DFT-LDA gives Pt₂S₂SeTe in Cm (-3% uniaxial strain along [100]) a distance from Te to its farthest first-shell neighbor of 2.635 Å and a ⟨ε⊥⟩ of 0.649 %.

GFN1-xTB (tight binding) predicts that Ti in Im-3m (remark: doubtful: the cell is unstable against strain in DFT) has a second-order elastic constant C11 of 107.4 GPa, a second-order elastic constant C12 of 153.1 GPa and a second-order elastic constant C44 of 93.82 GPa.

SevenNet-l3i5 (machine-learned potential) predicts that PbSO3 in P21/m has a mean atomic volume of 16 Å^3/atom. As measured, it has a volume of 14.77 Å³/atom (diffraction).

GGA-PBEsol gives NaLiNb₂O₆ in R3 an average electron effective mass of 1.44 m_e.

LAK gives Ru₂Pd₅Ge₂Si₂ in P3m1 a calculated bandgap energy of 0.0 eV.

HSE06@PBE gives scheelite-type CaMoO4 in I41/a a calculated minimum direct energy gap of 5.264 eV. In the lab, it shows a band gap of 3.79 eV (tetragonal scheelite, powder, UV-vis diffuse reflectance).

HSE06@PBE gives PbSi₅N₈ in R-3m (+4.5% biaxial strain in the (0001) plane) a calculated minimum direct energy gap of 1.976 eV.

PBE+D3(BJ)-ATM predicts that Pt₂SnTe₆ in P-3m1 (-1% uniaxial strain along [1-100]) has a mean atomic volume of 26 Å^3/atom.

DFT-LDA predicts that Ba2TiSnO6 in Fm-3m has an average electron effective mass of 0.47 m_e.

PET-MAD-S 1.6 (machine-learned potential) gives orthorhombic perovskite RbNbO₃ (+2% biaxial strain in the (001) plane) a mean atomic volume of 14 Å^3/atom. In experiments on unstrained RbNbO3 (Amm2), the volume is 13.63 Å³/atom (300 K, diffraction).

PET-OMAD-S (machine-learned potential) gives ordered Hg₀.₇₅Zn₀.₂₅Te in P-4m2 (+2.4% biaxial strain in the (001) plane) (remark: without LO-TO splitting) a highest optical phonon frequency at Γ of 164 1/cm.

GGA-PBEsol gives PtVSi in P6₃/mmc (-1.5% biaxial strain in the (0001) plane) a lattice constant a of 4.140 Å, a unit-cell parameter c of 5.374 Å, a density of 11.41 g cm⁻³, an avg. NN distance rNN of 2.489 Å, a min. Si–1NN distance of 2.390 Å and a distance from Si to its farthest first-shell neighbor of 2.742 Å.

DFT-LDA gives CaF2-type NiSi₂ a mean atomic volume of 13 Å^3/atom. As measured, it has a volume of 13.17 Å³/atom (diffraction).

HSEsol gives stannite Cu2MnSnS4 in I-42m (+1.5% biaxial strain in the (001) plane, other dimensions held) a magnetic moment per atom of 0.6 Bohr magnetons per atom. Experiment gives unstrained Cu2MnSnS4 (I-42m) a saturation moment per atom of 0.5875 μB (in a saturating field, 1.4 K, vibrating-sample magnetometry).

SevenNet-0 (machine-learned potential) gives TaMo3C4 in Pm-3m (on the lattice of TaTi3C4) a B0 of 337 GPa.

GGA-PBEsol predicts that Cs2Pb2Cl5Br in Cmmm (+4.5% shear strain between [010] and [100]) has an avg. NN distance rNN of 2.977 Å, a min. Cl–1NN distance of 2.806 Å and a distance from Cl to its farthest first-shell neighbor of 2.836 Å.

EAM (force field) gives PtFe in R-3m a mean atomic volume of 13 Å^3/atom. In the lab, PtFe (P4/mmm) shows a volume of 13.80 Å³/atom (diffraction).

GGA-PBEsol gives SnO2 in P42/nmc (remark: doubtful: the cell is unstable against strain in DFT) a VRH Young's modulus of 77.12 GPa and a Poisson's ratio νH in the Hill approximation of 0.419. Experiment gives SnO2 (P42/mnm) a Young's modulus of 263 GPa (298 K) and a Poisson's ratio of 0.29 (298 K).

DFT-LDA gives ScInN2 in R-3m a density of 6.724 g cm⁻³, an avg. NN distance rNN of 2.246 Å, a lattice constant a of 3.227 Å, a unit-cell parameter c of 15.43 Å and a mean distance between the indium site and the 6 closest atoms of 2.302 Å.

DFT-LDA predicts that GaIn₂N₂As in P3m1 has a ΔEf of -0.2 eV/atom.

GGA-PBE gives LaAlO3 in P3m1 (remark: doubtful) a hole effective mass (harmonic mean over directions) of 1.329 m_e.

PET-OMAD-S (machine-learned potential) gives ZrSc₃N₄ in Pm-3m a ΔEf of -2.1 eV/atom.

r2SCAN meta-GGA predicts that KCo₂Zn₉ in P6/mmm (at 9 GPa) has a mean atomic volume of 14 Å^3/atom.

DFT-LDA predicts that AgAlTe₂ in I-42d (+3% uniaxial strain along [100], other dimensions held) (remark: doubtful) has a static εr of 11.

DFT-LDA gives Zr₂GeSiO₈ in I-4 (-0.8% uniaxial strain along [100]) a calculated bandgap energy of 3.8 eV.

GGA-PBEsol gives SrPbSe₂ in R-3m a calculated bandgap energy of 1.4 eV.

GGA-PBEsol gives Pb₄S₂SeTe in Cmmm (+1% uniaxial strain along [010]) a distance from Se to its farthest first-shell neighbor of 3.024 Å and a ⟨ε⊥⟩ of -0.066 %.

GGA-PBE gives Hf₂Ta₃WC₆ in Cm (-1% biaxial strain in the (001) plane) a calculated bandgap energy of 0.0 eV.

GGA-PBE predicts that InGa2PAs2 in Imm2 (-2% biaxial strain in the (001) plane) has a hole effective mass (harmonic mean over directions) of 0.090 m_e.

DFT-LDA gives hexagonal YFeO₃ in P6₃/mmc (remark: not the ground state) a calculated bandgap energy of 0.0 eV. When YFeO3 (Pnma) is measured, the band gap is 2.6 eV (n-type).

GGA-PBEsol predicts that KMgP in P4/nmm (-4.5% biaxial strain in the (110) plane) has a minimum optical phonon frequency ω_min at the Γ point (imaginary modes negative) of 101.3 1/cm, an average ε∞ of 6.076 and an orientationally averaged refractive index in the long-wavelength limit of 2.465.

PET-MAD-S 1.6 (machine-learned potential) gives LuAgSSe in I4₁md a minimum optical phonon frequency ω_min at the Γ point (imaginary modes negative) of 26.04 1/cm.